With r2SCAN+rVV10, we obtain for Au<sub>4</sub>Co<sub>3</sub>IrTe<sub>8</sub> (R-3m) a cell volume per atom of 24.8 Å3/atom.

As measured, TiCo3 (Pm-3m) has a volume of 11.38 Å³/atom (diffraction). Calculations on TiCo3 (I4/mmm) with r²SCAN (remark: doubtful) yield a cell volume per atom of 11.8 Å3/atom.

Calculations on Zr<sub>2</sub>GaB (R-3m) (+0.5% biaxial strain in the (11-20) plane) with HSE yield a cell volume per atom of 17.8 Å3/atom.

Calculations on Cs<sub>2</sub>Mg<sub>2</sub>Zn<sub>6</sub>As<sub>3</sub>P<sub>3</sub> (Fmm2) (Fmm2 order with 47% unlike pairs) with PET-OMat-S (machine-learned potential) yield a cell volume per atom of 24.0 Å3/atom.